Computed values

[BEEF-vdW] NaTlSe2 (R-3m) (remark: without LO-TO splitting): highest Γ-point phonon frequency = 176 cm^-1
[DFT-HSE06] Ni3In2Ge (P6/mmm) (remark: without LO-TO splitting): highest Γ-point phonon frequency = 308 cm^-1
[DFT-HSE06] Li2Ga (Cmcm), +2% uniaxial strain along [010]: calculated band gap = 0.0 eV
[MACE-MPA-0+D3(BJ) (machine-learned potential)] Ba3HfZrSnO9 (P3m1): Hill shear modulus = 91.01 GPa, Young's modulus (Voigt–Reuss–Hill average) = 227.5 GPa, elastic constant C11 = 271.2 GPa, elastic constant C12 = 90.06 GPa, elastic constant C13 = 94.35 GPa, elastic constant C33 = 264.9 GPa
[DFT-PBEsol] NbAu4 (C2/m): atomic volume = 17 Å3/atom
[DFT-PBEsol] NbVAu2Al2 (C2/m): DOS near E_F (about ±0.4 eV) = 0.762 states/eV per atom, spin polarization near the Fermi level = 16.23 %, maximum phonon frequency at Γ (simulation cell) = 329.8 cm^-1, maximum spin magnetic moment on a single atom = 1.713 Bohr magnetons, energy of mixing ΔE_mix (reference states: NbAuAl and VAuAl, both in space group P63/mmc) = -14.92 meV atom⁻¹
[vdW-DF-cx] TiIr (Pnma): DOS near E_F (about ±0.2 eV) = 0.833 states/eV per atom
[DFT-r2SCAN] Bi2OS2 (Ibam), sheared by +4.5% between the [100] and [001] axes: mean nearest-neighbor separation = 2.435 Å, shortest Bi nearest-neighbour distance = 2.292 Å, longest Bi bond length in the first coordination shell = 2.394 Å
[PBEsol+U] copper(I) nitrate (R-3c): atomic volume = 10 Å3/atom
[LAK] YCuZn4 (R3m): calculated band gap = 0.0 eV
[DFT-r2SCAN] Li2BaBiP (I4mm): atomic volume = 24 Å3/atom
[PET-OMat-S (machine-learned potential)] Hf2NbBi (P4/mmm): ΔE_f = -0.1 eV atom⁻¹
[HISS+SOC] Ba2AuIn3 (Cm): DOS near E_F (about ±0.2 eV) = 0.551 states/eV per atom
[DFT-HSE06] Ga2Te5 (I4/m), +2.4% shear strain between [001] and [110]: calculated minimum direct band gap = 1.701 eV [measured: Ga2Te5 (I4/m): smallest direct gap 1.36 eV (film, optical absorption corrected for scattering)]
[mBJ] Cd4Zn4S5Se3 (P3m1), lattice parameters set to Mg4Zn4S5Se3 values: calculated minimum direct band gap = 2.058 eV
[DFT-PBEsol] Ti3CoIr2Al6 (Cmmm), under 10 GPa pressure: atomic volume = 14 Å3/atom